Calculated properties

VSnS4 (space group P3m1), non-spin-polarized
functional: r2SCAN meta-GGA
computed bandgap: 0.00 eV

Cd2SSe (space group Cm), Cm site ordering, fraction of unlike pairs = 56%
functional: GLLB-SC
computed bandgap: 1.71 eV

Al4P2AsSb (space group Pmm2), uniaxial [010] strain of +2%, laterally clamped
functional: DFT-LDA
computed bandgap: 0.48 eV

In2AlP2As (space group P3m1), at 1.5 GPa
functional: TASK
computed bandgap: 1.93 eV

AlGaB2N4 (space group Amm2), -2% uniaxial strain along [001]
functional: PW91
computed bandgap: 3.18 eV

GeSnO2 (space group Pmm2)
functional: HSE06@PBE
computed bandgap: 1.19 eV

AgAu3Cu2Sn2 (space group Pm), ε_biax = -3% in the (001) plane
functional: DFT (PBE)
computed bandgap: 0.00 eV

CdZn4S5 (space group I-4m2), on the lattice of CdZn4Se5
functional: HSE06 hybrid DFT
computed bandgap: 2.26 eV
experiment: CdZn4S5 (alloy, F-43m): band gap = 3.25 eV (film, 190 nm, optical absorption)

NbWS2Se2 (space group P-6m2)
functional: rVV10
computed bandgap: 0.00 eV

h-boron nitride, at 1 GPa
functional: HSE06@PBE
computed bandgap: 4.69 eV
experiment: BN (hexagonal, P63/mmc) at ambient pressure: band gap = 6.4 eV (approximate)

Li2TaNbO6 (space group R3), ε_biax = +2% in the (0001) plane
functional: HSE06@PBE
computed bandgap: 5.38 eV

zinc-blende SiGe
functional: rSCAN
computed bandgap: 0.77 eV
experiment: Si0.5Ge0.5 (alloy, amorphous): optical gap = 1.45 eV (film, hydrogenated a-Si,Ge:H, about 50 at.% Ge, glow discharge, Tauc plot)

Mo2Se3Te (space group Pmm2), ε_biax = -1.5% in the (010) plane
functional: HSE06@PBE
computed bandgap: 1.05 eV
experiment: Mo2Se3Te (alloy, P63/mmc): optical gap = 1.42 eV (1 layer, photoluminescence peak)

rutile TiO2 (space group P42/mnm), +3% biaxial strain in the (001) plane
functional: GW (G0W0 from PBE)
computed bandgap: 3.29 eV
experiment: unstrained TiO2 (rutile, P42/mnm): band gap = 3.0 eV (direct)

Mg3Al2N4 (space group C2/c), ε_biax = -0.75% in the (010) plane
functional: PBE+D3
computed bandgap: 2.93 eV

rhombohedral potassium niobium oxide (space group R3m)
functional: r2SCAN meta-GGA
computed bandgap: 2.85 eV

Bi2SbS3 (space group P-3m1), at 2 GPa
functional: DFT-LDA
computed bandgap: 0.00 eV

WNbCSi (space group R3m), ε_biax = +3.6% in the (0001) plane
functional: r2SCAN meta-GGA
computed bandgap: 0.00 eV

CsMgBiH6 (space group P3m1)
functional: GW (G0W0 from PBE)
computed bandgap: 4.65 eV

chromium oxybromide, free-standing 2D crystal, isotropic in-plane strain of -3%
functional: DFT (PBE)
computed bandgap: 0.55 eV

MnP-type PtGe (space group Pnma), +2.25% biaxial strain in the (001) plane
functional: DFT-LDA
computed bandgap: 0.00 eV
experiment: unstrained PtGe (Pnma): band gap = 0 eV (a metal, no gap)

GaBNAs (space group P-6m2)
functional: HSE06@PBE
computed bandgap: 1.08 eV

zinc-blende BP (space group F-43m)
functional: HSE06 hybrid DFT
computed bandgap: 2.00 eV
experiment: band gap = 2.0 eV (300 K)

SnSi4C5 (space group I-4m2), under biaxial strain of +1.5% in the (001) plane, other dimensions fixed
functional: DFT-LDA
computed bandgap: 1.18 eV

V2SSe3 (space group P3m1), +2% biaxial strain in the (0001) plane
functional: HSE06 hybrid DFT
computed bandgap: 0.00 eV

LuAlSi2O7 (space group C2/c)
functional: HSE06 hybrid DFT
computed bandgap: 6.25 eV

Ni3Cu4 (space group I4/mmm)
functional: WC
computed bandgap: 0.00 eV

δ′-NbN (space group P63/mmc), +2% uniaxial strain along [0001], other dimensions held
functional: r2SCAN meta-GGA
computed bandgap: 0.00 eV
experiment: unstrained NbN (Fm-3m): band gap = 0 eV (a metal, no gap)

Hg4S2SeTe (space group P3m1), same cell size and shape as Cd4S2SeTe
functional: r2SCAN meta-GGA
computed bandgap: 0.00 eV

Ga6N5As (space group Cm)
functional: DFT (PBEsol)
computed bandgap: 0.00 eV

GeSi5N8 (space group Pm), uniaxial [010] strain of +3%, laterally clamped
functional: GFN1-xTB (tight binding)
computed bandgap: 3.65 eV

stannite-type Cu2HgSnSe4, uniaxial [001] strain of +4.5%, laterally clamped
functional: r²SCAN0
computed bandgap: 1.03 eV
experiment: unstrained Cu2HgSnSe4 (tetragonal, I-42m): band gap = 0.17 eV